Computed values

| Crystal | Symmetry | Case | Theory | Remark | Result | lab value |
|---|---|---|---|---|---|---|
| trigonal Ca3Al3Sn2NbO14 | P321 | - | HSE06 | doubtful | hole mass (harmonic mean over directions) 2.532 m_e | - |
| Sc2FeIn4Sn2 | I4/mmm | - | PBEsol | - | density of states within about 0.2 eV of the Fermi level 0.440 states/eV per atom; shear modulus (Hill average) 18.12 GPa; Young's modulus (Hill average) 50.40 GPa; elastic constant C11 126.5 GPa; elastic constant C12 39.02 GPa; elastic constant C13 56.93 GPa | - |
| UPt4Cu | F-43m | - | MS1 | doubtful: the cells may be in different spin or electronic states, so their differences needn't come from the stated change | density of states within about 0.2 eV of the Fermi level 0.860 states/eV per atom | - |
| triclinic C16H8F6O6S2 | P-1 | under 1 GPa | r2SCAN+D3(BJ) | doubtful | electron effective mass 2.30 electron masses | - |
| orthorhombic lead diselenide | Pbcn | - | PBE0 | - | median energy of the optical transitions 4.439 eV | - |
| trigonal cadmium mercury zinc telluride (CdHgZn4Te6) | P3m1 | - | PBEsol | - | volume 30.1 Å³ per atom | - |
| orthorhombic TaMoCo3Ni3 intermetallic | Amm2 | - | PBEsol | - | elastic Debye temperature 482.1 K | - |
| hexagonal strontium nickel palladium silicide (SrNiPdSi) | P-6m2 | - | PBEsol | - | volume 19.4 Å³ per atom | - |
| hexagonal HfZrSiP | P-6m2 | - | PBEsol | - | density of states within about 0.2 eV of the Fermi level 0.658 states/eV per atom | - |
| Heusler TaCo2Al | - | biaxial ε∥ = +1%, (001) plane | r2SCAN | - | density of states within about 0.2 eV of the Fermi level 0.204 states/eV per atom; mean Fermi velocity 4.821 10⁵ m/s; spin polarisation near the Fermi level 100 %; largest spin moment on one atom 1.173 μB; energy relative to the unstrained cell 2.763 meV/atom; mean in-plane stress, positive in tension 3.447 GPa | unstrained TaCo2Al (Fm-3m): ordered moment = 0.75 μB (for Co) |
| RuAg2Cu3 | P3m1 | - | MACE-MPA-0 (machine-learned potential) | - | shear modulus (Hill average) 44.46 GPa; Young's modulus (Hill average) 119.4 GPa; elastic constant C11 207.7 GPa; elastic constant C12 119.0 GPa; elastic constant C13 73.19 GPa; elastic constant C33 197.6 GPa | - |
| hexagonal La3RhPd2Ga3 intermetallic | P-62m | - | PBEsol | - | volume 20.6 Å³ per atom | - |
| monoclinic C4H10Cl2N6O4Zn | P21/c | under 8 GPa | HSE06 | - | calculated smallest direct gap 6.134 eV | - |
| tetragonal NiPtAl2 intermetallic | P4/mmm | +3% shear deformation between [100] and [001] | r2SCAN | - | density of states within about 0.2 eV of the Fermi level 0.401 states/eV per atom; mean Fermi velocity 6.791 10⁵ m/s; energy relative to the unstrained cell 4.224 meV/atom; shear stress 3.459 GPa | - |
| hexagonal hafnium molybdenum silicide (HfMoSi) | P-62m | - | PET-OMat-S (machine-learned potential) | - | formation energy -0.65 eV per atom | - |
| monoclinic hafnium titanium iridium oxide (Hf2TiIrO8) | C2/m | - | r2SCAN | - | formation energy -2.93 eV per atom | - |
| PuIn2 | Cmmm | - | PBEsol | not the ground state | lattice constant a 5.073 Å; lattice constant b 8.818 Å; lattice constant c 3.151 Å; density 11.16 g/cm³; mean distance to the nearest neighbour 2.999 Å; shortest distance from Pu to its first shell of neighbours 3.151 Å | - |
| tetragonal ZrMnNi6 intermetallic | P4/mmm | - | r2SCAN | - | formation energy -0.27 eV per atom | - |
| hexagonal boron phosphide | P63/mmc | biaxial ε∥ = -0.75%, (0001) plane | rev-vdW-DF2 | - | volume 17.0 Å³ per atom | unstrained BP (F-43m): volume = 11.68 Å³/atom (diffraction) |
| rhombohedral TiSHCl | R3m | biaxial ε∥ = +0.8%, (0001) plane | rVV10 | - | hole mass (harmonic mean over directions) 1.292 m_e; energy relative to the unstrained cell 1.302 meV/atom; mean in-plane stress, positive in tension 1.710 GPa | - |
| tetragonal UGeSe | I4/mmm | +1% strain applied along the [001] axis | PBEsol | - | lattice constant a 3.900 Å; lattice constant c 16.21 Å; density 10.50 g/cm³; mean distance to the nearest neighbour 2.818 Å; shortest distance from Se to its first shell of neighbours 2.848 Å; longest distance from Se to its first shell of neighbours 2.932 Å | unstrained UGeSe (I4/mmm): a = 3.932, c = 16.969 Å (diffraction); unstrained UGeSe (tetragonal, P4/nmm): density = 9.86 g/cm³ (calculated from X-ray lattice parameters) |
| Chevrel-phase UMo6S8 | - | biaxial ε∥ = +3%, (10-10) plane | PET-OMat-S (machine-learned potential) | - | energy relative to the unstrained cell 17.78 meV/atom; mean in-plane stress, positive in tension 4.833 GPa | - |
| rhombohedral In4BNP4 | R3m | - | PBEsol | - | formation energy 0.09 eV per atom | - |
| rhombohedral calcium titanium bismuth oxide (Ca2TiBiO6) | R3 | lattice fixed to that of Ca2SnBiO6 | PBEsol | - | density of states within about 0.2 eV of the Fermi level 0.399 states/eV per atom | - |
| monoclinic C10H8N2S2 | P21/c | - | HISS | - | calculated band gap 4.09 eV | - |
| tetragonal rubidium lanthanum rhenium nitride (Rb2LaReN4) | I-4 | under 1 GPa | HSE06 | - | volume 21.3 Å³ per atom | - |
| triclinic Au2AlGaSSe3 | P1 | - | PET-MAD-S 1.6 (machine-learned potential) | - | volume 23.9 Å³ per atom | - |
| tetragonal AgCu3 intermetallic | P4/nmm | - | TM | - | density of states within about 0.2 eV of the Fermi level 0.303 states/eV per atom | - |
| TlSbF6 | R-3m | started as R-3m | AM05 | - | volume 18.3 Å³ per atom | - |
| orthorhombic La2NiPdZn intermetallic | Imm2 | - | HSE12s | - | calculated band gap 0.00 eV | - |
| CaCu2O3 | Cmmm | - | MACE-MPA-0 (machine-learned potential) | - | bulk modulus 102 GPa | - |
| monoclinic SnTa2Te5Se | Cm | - | PET-OMat-S (machine-learned potential) | doubtful: it includes the strain energy of another functional's geometry | formation energy -0.31 eV per atom | - |